First-principles data

Formula, Space group, Case, Theory, Remark, Result, observed
Hf2NbN3, #65, -, r2SCAN, -, ρ 12.04 g/cm³; average nearest-neighbour interatomic distance 2.203 Å; unit-cell parameter a 4.478 Å; b-axis lattice constant 13.55 Å; unit-cell parameter c 4.472 Å, -
cubic BZO, #221, at 5 GPa, BLYP, -, shear modulus (VRH average) 95.29 GPa; Young's modulus E in the Hill approximation 239.2 GPa; C11 311.0 GPa; C12 88.85 GPa; C44 86.02 GPa, "BaZrO3 (Pm-3m) at ambient pressure: shear modulus = 103 GPa, Young's modulus = 240.5 GPa (polycrystal, 96% dense, 298 K)"
Na4SrSe2I2, #123, -, PET-OMat-S (machine-learned potential), -, C44 5.39 GPa; VRH Poisson's ratio 0.347; polycrystalline P-wave velocity 2.866 km s⁻¹; S-wave velocity of the polycrystalline material 1.388 km s⁻¹; θ_D from elastic constants 140.1 K, -
In2GaAlO6, #146, -, PBEsol, -, volume per atom 10.9 Å3/atom, -
Al2NP, #156, -, r2SCAN, -, formation enthalpy -0.84 eV per atom, -
ScMnCo, #74, +1.12% shear strain between [010] and [001], PBEsol, not the ground state, calculated electronic band gap 0.00 eV, -
Nb2WVO8, #47, -, PBEsol, -, magnetization M 0.21 μB/atom, -
Mn3Ag2Cu5, P4/mmm, +1.6% biaxial strain in the (001) plane, PBEsol, -, DOS within ~0.2 eV of E_F 0.599 states/eV per atom; spin polarization near E_F -51.41 %; maximum spin magnetic moment on a single atom 3.431 Bohr magnetons, -
Hf5CN4, #166, +1% biaxial strain in the (0001) plane, PBEsol, -, DOS within ~0.2 eV of E_F 0.294 states/eV per atom; ΔE vs. the undeformed cell 3.534 meV per atom; ⟨σ_∥⟩ (tension positive) 5.064 GPa, -
ScTaH2, #47, -, PET-MAD-S 1.6 (machine-learned potential), -, volume per atom 11.3 Å3/atom, -
BaSrHf2O6, #123, +2% uniaxial strain along [110], RPBE, -, conduction-band effective mass 0.50 m₀, -
MgZnO2, P3m1, -, HSE06@PBE, -, calculated electronic band gap 3.58 eV, "Mg0.5Zn0.5O (alloy): band gap = 4.5 eV (film, metastable solid solution)"
GaIn2PAs2, #119, -, PBE, -, calculated electronic band gap 0.00 eV, -
BaNi2As2, #12, "+2% biaxial strain in the (001) plane, other dimensions held", PBE, -, DOS within ~0.2 eV of E_F 0.756 states/eV per atom; ΔE vs. the undeformed cell 7.067 meV per atom; ⟨σ_∥⟩ (tension positive) 2.767 GPa, -
19H-SiC, P3m1, -1.2% biaxial strain in the (0001) plane, HSE06@PBE, -, calculated lowest direct band-gap energy E_dir 4.154 eV, "unstrained SiC (cubic, F-43m): smallest direct gap = 6.0 eV (300 K)"
YAlGa2N4, #82, -, HSE06@PBE, -, calculated lowest direct band-gap energy E_dir 3.707 eV, -
Ag2CdPb, #225, -, PET-OMat-S (machine-learned potential), -, C11 54.26 GPa; C12 55.36 GPa; C44 9.99 GPa, -
LuAgSe2, P212121, -1.2% uniaxial strain along [100], PBEsol, -, volume per atom 22.8 Å3/atom, -
TiNbAlC, #164, -, PET-OMat-S (machine-learned potential), -, volume per atom 14.4 Å3/atom, -
Cr2SeO6, P42/mnm, -, PBE+U, -, maximum spin magnetic moment on a single atom 2.860 Bohr magnetons, -
CoCu5, #164, -, MACE-MPA-0 (machine-learned potential), -, K_0 137 GPa, -
defect chalcopyrite zinc thiogallate, -, -2% biaxial strain in the (001) plane, SCAN, -, orientationally averaged effective hole mass (harmonic average) 0.465 m₀, -
indium monotelluride (InTe), #12, -4.5% biaxial strain in the (001) plane, PBE+D3(BJ), -, maximum first-shell bond length around tellurium 2.886 Å; out-of-plane strain ε_⊥ for the (001) orientation 11.78 %, -
WMoN2, P3m1, -, PBE, -, formation enthalpy -0.30 eV per atom, -
ordered AcZn0.5Hg0.5, #225, -, r2SCAN, -, DOS within ~0.2 eV of E_F 1.023 states/eV per atom; shear modulus (VRH average) 22.72 GPa; Young's modulus E in the Hill approximation 58.68 GPa; C11 70.97 GPa; C12 34.78 GPa; C44 26.46 GPa, -
Ni3Al, Fm-3m, -, EAM (force field), -, volume per atom 12.3 Å3/atom, -
Pb2SnTiO6, #99, -, mBJ, -, orientationally averaged effective hole mass (harmonic average) 0.833 m₀, -
Ru2MnO6, #166, -, PBE+U, -, formation enthalpy -1.46 eV per atom, -
ordered GaTe0.5Se0.5, -, "isolated sheet, +2% uniaxial strain in its plane, at right angles to a shortest lattice vector, other dimensions held", r2SCAN, without LO-TO splitting, ω_max(Γ) 288 1/cm, -
GaInN2, P4/nmm, -, AM05, doubtful: it includes the strain energy of another functional's geometry, formation enthalpy 0.00 eV per atom, -
GeZnO2, #156, at 10 GPa, PBEsol, doubtful, DOS within ~0.4 eV of E_F 0.181 states/eV per atom, -
tungstic oxide (WO3), #61, -, LAK, doubtful, orientationally averaged effective hole mass (harmonic average) 1.632 m₀, -